Calculated properties

formula  symmetry  system  method  remark  result  lab value
wurtzite InP  No. 186  (213̄0)-oriented surface  r²SCAN+rVV10  -  surface energy σ 0.77 J m-2  InP (F-43m): surface energy = 0.86 J/m² ((110) face, fracture surface energy)
FeCoB  No. 69  (111)-oriented surface  r2SCAN  -  surface energy σ 2.70 J m-2  -
Hf₄ZrN₄  No. 87  -  r2SCAN  -  bulk modulus B0 238 GPa  -
ZrRhCu₂  No. 59  (201)-oriented surface  r²SCAN+rVV10  -  surface energy σ 2.08 J m-2  -
Ba₃Ag₈  No. 12  -  r2SCAN  -  average volume per atom 27.5 A^3/atom  -
Na4Mn3Sb2O10  P-1  -  r²SCAN+U, with HSE06's ε∞  -  top of the phonon spectrum at Γ with the LO–TO correction applied 681 cm-1; static birefringence Δn(0) 3.213  -
garnet-type Mn₃Cr₂Ge₃O₁₂  -  -  r²SCAN+U  -  formation enthalpy -2.09 eV atom⁻¹  -
Y4BSe3  R-3m  -  r2SCAN  -  crystallographic density Dx 5.44 g cm⁻³; E_hull (compound itself excluded from the hull) 121 meV atom⁻¹; cohesive energy Ec 5.38 eV atom⁻¹; electronic DOS g(EF) 0.46 per eV per atom  -
Rb₂GeS₃  No. 12  (111̄)-oriented surface  r2SCAN  -  surface energy σ 0.16 J m-2  -
Cu₃Mg₂AsO₆  No. 167  -  HSE06  -  calculated energy band gap 2.57 eV  -
Ni₃Fe₂(SeO₃)₆·2H₂O  No. 2  gap: own, wavelength: 193, period: 100, width: 30, height: 150  r²SCAN+U, with independent particles  -  optical constant n of the film at a wavelength of 193 nm 2.08; k (film, λ = 193 nm) 1.00  -
BaHgO₂  No. 166  -  HSE06  -  calculated Eg^dir 4.03 eV; crystallographic density Dx 6.42 g cm⁻³; E_hull (compound itself excluded from the hull) -226 meV atom⁻¹  -
A15 Zr₃Hg  -  -  r2SCAN  -  average volume per atom 21.8 A^3/atom  volume = 21.48 Å³/atom (diffraction)
Ga₅As₃Te₂Se  No. 25  -  r²SCAN+rVV10  -  crystallographic density Dx 5.41 g cm⁻³; cohesive energy Ec 3.36 eV atom⁻¹  -
ilmenite-type NaNbO3  R-3  -  optB86b-vdW  -  net magnetic moment μ 0.00 μB/atom  -
Ga₂Si₂O₇  No. 2  -  HSE06  -  calculated Eg^dir 6.02 eV  -
Ba3Zn2Sb4  C2/m  -  r2SCAN  -  net magnetic moment μ 0.00 μB/atom  -
Sr₈AuN₄  No. 166  -  r²SCAN+rVV10  -  shear modulus G 17 GPa; elastic modulus 44 GPa  -
La2MgNi9  R3m  -  r²SCAN+DMFT at 600 K with a fixed double counting  with mostly assumed scattering  electronic thermal conductivity κe in the paramagnetic state at 600 K from DMFT 16.9 W/m-K  -
mullite-type Bi₂Fe₄O₉  -  temperature: 300, grain: 50, mass of: Bi, mass: 56.0  Boltzmann equation in r²SCAN+U, with Bi's mass set to 56  without scattering by spins  directionally averaged κL at 300 K from the r2SCAN+U phonon BTE with one element's mass altered 4.07 W/m-K; mean lattice thermal conductivity κl at 300 K with all elements monoisotopic and one assigned a different mass (Boltzmann transport, r2SCAN with a Hubbard U) 4.09 W/m-K; mean LTC at 300 K and 50 nm grain size from BTE calculations in r2SCAN with a Hubbard U correction after changing one element's atomic mass 2.39 W/m-K  -
Ca₃Ni₄As₄  No. 71  -  r2SCAN  -  intermediate-to-maximum principal plasma frequency ratio 0.97; solar-weighted absorptance of a planar surface 56 %; luminous transmittance in daylight (10 nm film) 42 %; −ε1/ε2 at 633 nm 0.00; spectral reflectance at 633 nm 40 %; ΔR between polarizations at 633 nm 15 points  -
B2 PdAl  -  -  time-dependent r²SCAN  -  position of the main maximum of −Im(1/ε) in TD-DFT 20.8 eV  -
OsGa3  P42/mnm  -  r²SCAN+rVV10  -  net magnetic moment μ 0.00 μB/atom  -
LaSnO  No. 129  -  the bands' velocities (r²SCAN, with PBEsol's spin-orbit correction)  -  r2SCAN plasma energy including any spin-orbit correction 4.34 eV  -
K₂MgSiTe₄  No. 121  -  HSE06  -  calculated energy band gap 2.08 eV  -
Ti₂CN  No. 166  -  optB86b-vdW  -  formation enthalpy -1.48 eV atom⁻¹  -
GeTe₂  No. 14  -  rev-vdW-DF2  -  net magnetic moment μ 0.00 μB/atom  -
La₃SnC  No. 221  -  r²SCAN+rVV10  -  crystallographic density Dx 6.46 g cm⁻³; E_hull (compound itself excluded from the hull) -22 meV atom⁻¹; cohesive energy Ec 5.40 eV atom⁻¹; electronic DOS g(EF) 0.48 per eV per atom  -
La₃Sb₂S  No. 70  -  Meep, on r²SCAN+rVV10  -  WGP extinction ratio at 248 nm 30.5 dB; wire-grid polarizer transmittance at 248 nm 44 %  -
Y₅As₄Te  No. 71  -  r²SCAN+rVV10  -  net magnetic moment μ 0.00 μB/atom  -
Zn₂SnGeSb₄  No. 82  -  HSEsol  -  net magnetic moment μ 0.00 μB/atom  -
Pd3Bi2Te2  C2/m  -  r²SCAN+rVV10  -  average volume per atom 23.5 A^3/atom  -